First-principles data

cubic La$_2$Ti$_2$O$_7$ [Fd-3m, #227], on the lattice of La2Zr2O7; PBE (remark: doubtful); direction-averaged hole mass m$_h$ (harmonic mean) 1.416 mₑ
orthorhombic TiMoAl$_4$ [F222, #22]; EAM (force field); mean atomic volume 17.1 Å³/atom
cubic CsRbPtI$_6$ [F-43m, #216]; MACE-MPA-0 (machine-learned potential) (remark: without LO-TO splitting); highest phonon wavenumber at q = 0 (without LO–TO splitting) 175 cm-1
CdI$_2$, two-dimensional structure, +1% biaxial strain in its plane; LDA; E$_{vac}$ − E$_{VBM}$ 6.49 eV
tetragonal WSnO$_4$ [P4/mmm, #123]; LDA; density of states N(E) averaged over approximately E$_F$ ± 0.2 eV 0.634 states/eV per atom
tetradymite-type Sb$_2$SeTe$_2$; PBE+D3(BJ); mean atomic volume 29.7 Å³/atom; vs experiment: volume = 30.32 Å³/atom (302 K, diffraction)
MgCoO2 [P4/mmm]; r2SCAN; density of states N(E) averaged over approximately E$_F$ ± 0.2 eV 0.368 states/eV per atom; mean carrier speed at the Fermi energy 3.928 10⁵ m/s; spin polarisation near the Fermi level -50.45 %; largest single-site spin moment (m$_{max}$) 1.433 μ_B
orthorhombic Ti$_3$CoPd$_2$Ge$_3$ [Amm2, #38], -1% uniaxial strain along [001]; PBE; density of states N(E) averaged over approximately E$_F$ ± 0.2 eV 0.781 states/eV per atom; E$_{strained}$ − E$_{unstrained}$ 0.735 meV per atom; σ (uniaxial, tension positive) -1.452 GPa
CdF2, sheet; PBE; EA 4.92 eV
rhombohedral Mg$_3$Al$_2$O$_6$ [R3m, #160], +1.6% biaxial strain in the (0001) plane; PBEsol; calculated direct band gap 3.492 eV
rock-salt HfC, -1.5% biaxial strain in the (110) plane; PBE; mean atomic volume 12.3 Å³/atom
SrBiO$_2$F, two-dimensional structure; HSE06@PBE; calculated direct band gap 2.122 eV
tetragonal HfO$_2$ [P4$_2$/mnm, #136], on the lattice of TiO2; PET-OMat-S (machine-learned potential); minimum optical phonon frequency ω$_{min}$ at the Γ point (imaginary modes negative) -189.5 cm-1
orthorhombic ordered Cu$_3$Sn$_{0.5}$Ge$_{0.5}$ [Pmm2, #25], +1% uniaxial strain along [001]; LDA; density of states N(E) averaged over approximately E$_F$ ± 0.2 eV 0.276 states/eV per atom
hexagonal YScO$_3$ [P6$_3$/mmc, #194], -0.8% uniaxial strain along [1-100]; MACE-MPA-0 (machine-learned potential); mean atomic volume 13.8 Å³/atom
Cu4SiCO6 [C2]; PBE; average distance from the Cu site to its 4 nearest neighbors 2.304 Å
monoclinic W$_5$Mo$_2$ [C2/m, #12], -1.6% biaxial strain in the (010) plane; PBE; density of states N(E) averaged over approximately E$_F$ ± 0.2 eV 0.510 states/eV per atom; E$_{strained}$ − E$_{unstrained}$ 12.81 meV per atom; avg. in-plane stress (+ = tension) -8.316 GPa
monoclinic BAlN$_2$ [C2, #5]; PBEsol; static k value 20.6
orthorhombic RuCoPtAg [Pmmm, #47], at 4.5 GPa; PBEsol; lattice parameter a 3.719 Å; lattice parameter b 3.803 Å; lattice parameter c 3.883 Å; calculated density 14.00 g/cm^3; mean nearest-neighbor separation 2.660 Å; minimum distance from Ru to its nearest neighbors 2.660 Å
rhombohedral ordered In$_{0.2}$Ga$_{0.8}$As [R3m, #160]; GFN1-xTB (tight binding); minimum optical phonon frequency ω$_{min}$ at the Γ point (imaginary modes negative) 22.37 cm-1
monoclinic ordered Mg$_{0.75}$Cd$_{0.125}$Zn$_{0.125}$O [C2/m, #12], +0.75% uniaxial strain along [100]; PBE; calculated direct band gap 2.562 eV
rhombohedral ZnAl$_4$ [R-3m, #166]; PET-OMat-S (machine-learned potential); bulk modulus K 74 GPa
orthorhombic BiNiO3 [Pnma]; PBE; density of states N(E) averaged over approximately E$_F$ ± 0.4 eV 0.456 states/eV per atom
monoclinic Ta$_3$WC$_4$ [C2/c, #15]; LDA; density of states N(E) averaged over approximately E$_F$ ± 0.4 eV 0.322 states/eV per atom
tetragonal AgLiZnS$_2$ [I-4m2, #119]; r2SCAN; m$_e$* 0.15 mₑ
hexagonal ReWS$_2$Se$_2$ [P-6m2, #187]; PBE+D3(BJ); calculated density 8.781 g/cm^3; mean nearest-neighbor separation 2.460 Å; lattice parameter a 3.260 Å; lattice parameter c 12.17 Å; average distance from the Re site to its 6 nearest neighbors 2.390 Å
tetragonal VO$_2$ [I4/m, #87], at 15 GPa; LDA; largest single-site spin moment (m$_{max}$) 1.073 μ_B
orthorhombic PtSi$_2$C$_2$Sn [Imm2, #44], +1% uniaxial strain along [100]; PBE; maximum distance from Pt to its first-shell neighbors 2.388 Å; average lateral strain -0.160 %
In4GaPSb4 [Cm]; r2SCAN; heat of formation -0.25 eV/atom
cubic MnN$_2$O$_6$ [Pa-3, #205]; PBEsol; mean atomic volume 12.4 Å³/atom; vs experiment: volume = 11.85 Å³/atom (diffraction)
trigonal ordered ZnS$_{0.75}$Se$_{0.25}$ [P3m1, #156]; B3LYP; calculated direct band gap 2.985 eV
Al4PN3 [P-43m]; PBE; polycrystalline shear modulus in the Voigt-Reuss-Hill approximation 84.07 GPa; VRH Young's modulus 212.3 GPa; elastic stiffness constant C$_{11}$ 220.0 GPa; elastic stiffness constant C$_{12}$ 113.5 GPa; elastic stiffness constant C$_{44}$ 114.2 GPa; polycrystalline Poisson's ratio ν (Hill average) 0.263